cinnabar (HgS) (P3221) was studied in r²SCAN+rVV10, where its highest mode slope equals -3.6 cm-1/GPa, its highest mode Gruneisen parameter equals -0.26, its least Gruneisen parameter of modes from 50 cm-1 equals -0.81 and its bulk modulus equals 24 GPa. Experimentally, it has a bulk modulus of 19.4 GPa (powder, high-pressure X-ray diffraction to 20 GPa).

Tl2HgSiSe4 (I-42m) was studied in r²SCAN+rVV10, where its highest mode slope equals 2.1 cm-1/GPa, its highest mode Gruneisen parameter equals 0.17, its least Gruneisen parameter of modes from 50 cm-1 equals 0.17 and its bulk modulus equals 32 GPa.

Nb2Te3O11 (P2_12_12) was studied in r2SCAN, where its highest mode slope equals 5.0 cm-1/GPa, its highest mode Gruneisen parameter equals 0.30, its least Gruneisen parameter of modes from 50 cm-1 equals -1.3 and its bulk modulus equals 56 GPa.

barium selenite (BaSeO3) (P2_1/m) was studied in r2SCAN, where its highest mode slope equals 4.2 cm-1/GPa, its highest mode Gruneisen parameter equals 0.26, its least Gruneisen parameter of modes from 50 cm-1 equals 0.06 and its bulk modulus equals 48 GPa.